Simulation summary

## CaO16Zn15 in Cm, no. 8
B3LYP results
calculated energy gap: 2.95 eV

## Ag3S2SbSe2 in C2, no. 5
HSE06 with spin-orbit coupling results
calculated energy gap: 1.06 eV

## K2Pb2Ge2O7 in P-3
HSE06 results
calculated energy gap: 4.22 eV

## AuP2 in P2_1/c, no. 14
r2SCAN results
calculated energy gap: 0.18 eV

## GaK2NaP2 in Ibam, no. 72
r2SCAN results
calculated energy gap: 1.84 eV

## rock salt chromium mononitride
r2SCAN+U results
calculated energy gap: 0.66 eV

## Al5Sb3Te3 in Pmm2, no. 25
HSE06 with spin-orbit coupling results
calculated energy gap: 1.43 eV

## SeTa2 in P4/nmm, no. 129
optB86b-vdW results
calculated energy gap: 0.00 eV
measured: band gap = 0 eV (a metal, no gap)

## barium manganate(V) in R-3m, no. 166
HSE06 results
calculated energy gap: 3.64 eV

## Cr3Li2O8Sb in P6_3mc, no. 186
r2SCAN+U results
calculated energy gap: 2.45 eV

## DyRhSi in Pnma, no. 62
HSE06 results
remark: 4f levels left out
calculated energy gap: 0.00 eV

## β-hafnium nitride chloride
HSE06 results
calculated energy gap: 3.20 eV
measured: band gap = 3.5 eV (β, indirect, approximate)

## Ca7Cu16S16Sn in P-3m1, no. 164
r2SCANh results
calculated energy gap: 2.22 eV

## O32S8Te7Ti in P1, no. 1
G0W0 with spin-orbit coupling results
calculated energy gap: 4.96 eV

## GeS3Si in P2_1/c, no. 14
HSE06 results
calculated energy gap: 2.94 eV

## AlAsSeZn in R3m, no. 160
HSE06 results
calculated energy gap: 2.43 eV